First-principles data

1. monoclinic ClI₂Rh (C2/m): HSE06 calculated energy gap 1.82 eV
2. trigonal O₈Pr₆Se (P3̄1m): HSE06 (remark: 4f levels left out) calculated energy gap 4.20 eV
3. SrMgAsH (P3m1): HSE06 calculated energy gap 2.30 eV
4. Cs2SbCl6 (I41/amd): HSE06 calculated energy gap 0.94 eV
5. tetragonal PdZr₃ (P4/mmm): PBE calculated energy gap 0.00 eV
6. trigonal Cd₃LaSe₅Tl (P3m1): DD-r2SCANH with spin-orbit coupling calculated energy gap 1.77 eV
7. orthorhombic H₂I₂PtRb₂ (Pmm2): r2SCAN+rVV10 calculated energy gap 2.41 eV
8. TlZn2SbTe4 (P-3m1): HSE06 calculated energy gap 1.05 eV
9. orthorhombic sodium aluminum tetrafluoride (NaAlF₄) (Cmcm): HSE06 calculated energy gap 9.19 eV
10. SrCdAsH (P3m1): HSE06 calculated energy gap 1.85 eV
11. triclinic B₃Ba₂BrS₆ (P1̄): HSE06 calculated energy gap 3.73 eV
12. rhombohedral CuIn₃S₆Tl₂ (R3m): HSE06 calculated energy gap 1.20 eV
13. BiOAt (P4/nmm): r2SCAN+rVV10 calculated energy gap 1.18 eV
14. NbFeRu2 (P4/mmm): r2SCAN calculated energy gap 0.00 eV
15. TlSbF4 (P21/m): HSE06 calculated energy gap 5.27 eV
16. KHgF3 (R3c): HSE06 calculated energy gap 2.88 eV
17. CaGeAsBr3 (P3m1): r2SCAN+rVV10 calculated energy gap 1.35 eV
18. TaBO4 (I41/a): HSE06 calculated energy gap 4.74 eV
19. monoclinic I₄NaY (P2/m): vdW-DF-cx calculated energy gap 2.26 eV
20. orthorhombic AsBaCdSb (Imm2): HSE06 calculated energy gap 0.53 eV
21. trigonal ClHO₂Th (P3m1): HSE06 calculated energy gap 5.42 eV
22. rhombohedral CuLuO₂ (R3̄m): HSE06 calculated energy gap 3.94 eV
23. rhombohedral BiCl₆Cs₂K (R3̄): HSE06 calculated energy gap 4.97 eV; vs experiment: BiCl6Cs2K (Fm-3m): optical gap = 3.35 eV (powder, diffuse reflectance)
24. VSiAs (I4/mmm): r2SCAN calculated energy gap 0.00 eV
25. orthorhombic AsGeRh (Pmn2₁): HSE06 calculated energy gap 0.00 eV
26. YTeBr (Pmmn): HSE06 calculated energy gap 2.02 eV
27. monoclinic Cr₂NiS₂Se₂ (C2/m): r2SCAN+rVV10 calculated energy gap 0.40 eV
28. tetragonal As₂ScY (P4/mmm): r2SCAN calculated energy gap 0.00 eV
29. rhombohedral ordered SnTe₀.₅Se₀.₅ (R3m): r2SCAN+rVV10 calculated energy gap 0.18 eV
30. rhombohedral silver chromium disulfide (AgCrS₂) (R3m): HSE06 calculated energy gap 2.05 eV
31. YBi(BO3)2 (R32): r2SCAN calculated energy gap 4.27 eV
32. tetragonal Ba₂NiO₅Ti (P4/mmm), start: r²SCAN: GW (G0W0@r2SCAN) calculated energy gap 2.04 eV